La2CoO4 in Cmce, spins ferromagnetic by HSE06 => largest spin moment on one atom 0.932 μB [measured: La2CoO4 (Cmce): ordered moment = 2.9 μB (for Co)]
MnCN2 in P6_3/mmc by rMS-RPBEl (remark: not the ground state) => largest spin moment on one atom 4.524 μB
RhSeSO8 in Cm, at 8 GPa by rev-vdW-DF2 => largest spin moment on one atom 0.524 μB
Ti4CrC2N3 in R3m by HSE06 => largest spin moment on one atom 2.641 μB
MnRhCl6 in C2, spins parallel by PBEsol => largest spin moment on one atom 3.611 μB
FeBr3 in R-3 by LDA => largest spin moment on one atom 3.761 μB [measured: ordered moment = 4.9 μB (single crystal, for Fe, 4.8 K, single-crystal neutron diffraction)]
CrHfF6 in I4/mmm, at 6 GPa by PBEsol => largest spin moment on one atom 3.671 μB
BeMn3Te4 in P-4m2 by EV93 => largest spin moment on one atom 4.241 μB